DFT results

Crystal & Space group & Method & Remark & θ_D from elastic constants [K] & experiment \\
\hline
CdAl2GeSbAs3 & Cm & PET-OMat-S (machine-learned potential) & - & 280.8 & - \\
Fe₃NiZr₈ & P422, tetragonal & EAM (force field) & doubtful: it relaxed to a cell whose proportions differ from the given one's by over 8% & 291.4 & - \\
C₄Hf₂NbTa & Pmm2, orthorhombic & PBEsol & - & 605.5 & - \\
Al₂Ru & P4/mmm, tetragonal & PBEsol & - & 557.6 & Al2Ru (orthorhombic TiSi2 type, Fddd): Debye temperature = 520 K (ceramic, from elastic constants, ultrasonic pulse echo) \\
IrO₄Ta & I4₁md, tetragonal & HSE06 & - & 446.9 & - \\
CaMgPSbSr & Cmc2₁, orthorhombic & PBEsol & - & 293.8 & - \\
LiScTe2 & P-3m1 & PBEsol & - & 259.6 & - \\
Mg₂NiO₃ & Immm, orthorhombic & PBEsol & - & 770.2 & - \\